{"compound": "rhombohedral Sc2PS", "space_group": "No. 166", "method": "DFT-r2SCAN", "calculated energy gap [eV]": 0.00}
{"compound": "tetragonal CuCd2GaTe4", "space_group": "No. 121", "method": "DFT-HSE06", "calculated energy gap [eV]": 1.33}
{"compound": "rhombohedral As2Te2Se", "space_group": "No. 166", "method": "DFT-HSE06", "calculated energy gap [eV]": 0.82, "measured": "As2Te2Se (amorphous): optical gap 0.89 eV (optical absorption edge)"}
{"compound": "trigonal NaCaNdF6", "space_group": "No. 143", "method": "DFT-HSE06", "remark": "4f levels left out", "calculated energy gap [eV]": 9.80}
{"compound": "monoclinic SiSe", "space_group": "No. 14", "method": "DFT-r2SCAN", "calculated energy gap [eV]": 0.53}
{"compound": "cubic ordered ZnTe0.125Se0.875", "space_group": "No. 216", "method": "DFT-HSE06", "calculated energy gap [eV]": 2.13}
{"compound": "K2Pb2Ti2O7", "space_group": "P-3", "method": "G0W0 with spin-orbit coupling", "calculated energy gap [eV]": 4.75}
{"compound": "cubic BaSnO3", "method": "TASK", "calculated energy gap [eV]": 2.30, "measured": "band gap 3.17 eV (cubic perovskite, single crystal, 5 K, optical absorption)"}
{"compound": "orthorhombic MgAl2SiN4", "space_group": "No. 31", "method": "DD-RSH-CAM", "calculated energy gap [eV]": 6.58}
{"compound": "triclinic InSiS3", "space_group": "No. 1", "method": "r²SCAN+rVV10", "calculated energy gap [eV]": 2.99}
{"compound": "monoclinic CaTiGeO5", "space_group": "No. 15", "method": "DFT-HSE06", "calculated energy gap [eV]": 4.52}
{"compound": "chalcopyrite MgSiP2", "space_group": "No. 122", "method": "DD-RSH-CAM", "calculated energy gap [eV]": 2.18, "measured": "band gap 2.34 eV (chalcopyrite, UV-vis-NIR transmittance)"}
{"compound": "monoclinic Cd3(PO4)2", "space_group": "No. 14", "method": "r²SCAN+rVV10", "calculated energy gap [eV]": 3.06}
{"compound": "BaCu2S2", "space_group": "Pnma", "method": "DFT-r2SCAN", "calculated energy gap [eV]": 1.33, "measured": "band gap 2.3 eV (α)"}
{"compound": "trigonal AlThSbO6", "space_group": "No. 149", "method": "DFT-HSE06", "calculated energy gap [eV]": 5.75}
{"compound": "monoclinic Zn2MnPd2O8", "space_group": "No. 12", "method": "DFT-HSE06", "calculated energy gap [eV]": 2.62}
{"compound": "rhombohedral ordered In1.5Ga0.5O3", "space_group": "No. 148", "method": "DFT-HSE06", "calculated energy gap [eV]": 3.00}
{"compound": "orthorhombic Ho2SeS2", "space_group": "No. 70", "method": "DFT-HSE06", "remark": "4f levels left out", "calculated energy gap [eV]": 2.28}
{"compound": "wolframite-type MgMoO4", "method": "DFT-HSE06", "calculated energy gap [eV]": 3.94, "measured": "MgMoO4 (C2/m): band gap 4.97 eV (single crystal, optical absorption edge)"}
{"compound": "tetragonal ThSiO4", "space_group": "No. 141", "method": "DFT-HSE06", "calculated energy gap [eV]": 6.94}
{"compound": "rhombohedral LiTaTeO6", "space_group": "No. 146", "system": "start: r²SCAN", "method": "GW (G0W0@r²SCAN)", "calculated energy gap [eV]": 4.88}
{"compound": "MgAgAs-type LuNiSb", "method": "DFT-r2SCAN", "calculated energy gap [eV]": 0.31}
{"compound": "orthorhombic CdAlON", "space_group": "No. 26", "method": "DFT-HSE06", "calculated energy gap [eV]": 1.92}
{"compound": "Rb2AlF5", "space_group": "P4/mmm", "method": "rev-vdW-DF2", "calculated energy gap [eV]": 5.86}
{"compound": "trigonal BiGaTeO6", "space_group": "No. 163", "method": "G0W0 with spin-orbit coupling", "calculated energy gap [eV]": 3.71, "measured": "BiGaTeO6 (P312): band gap 3.49 eV (298 K, UV-vis diffuse reflectance)"}
{"compound": "La2MgSb4", "space_group": "P-4m2", "method": "vdW-DF-cx", "calculated energy gap [eV]": 0.00}
{"compound": "monoclinic Rb4HfO4", "space_group": "No. 14", "method": "DFT-HSE06", "calculated energy gap [eV]": 4.11}
{"compound": "monoclinic Sr3CuMnO6", "space_group": "No. 15", "method": "r²SCAN+U", "calculated energy gap [eV]": 1.57}
{"compound": "CsEr2Cu3S5", "space_group": "Cmcm", "method": "HSEsol", "remark": "4f levels left out", "calculated energy gap [eV]": 2.45}
{"compound": "trigonal Mg2ZnO3", "space_group": "No. 164", "method": "DD-r²SCANH with spin-orbit coupling", "calculated energy gap [eV]": 6.58}
{"compound": "hexagonal ScRh6Ge4", "space_group": "No. 187", "method": "DFT-r2SCAN", "calculated energy gap [eV]": 0.00}
{"compound": "tetragonal Ta4MoC4", "space_group": "No. 87", "method": "DFT-r2SCAN", "calculated energy gap [eV]": 0.00}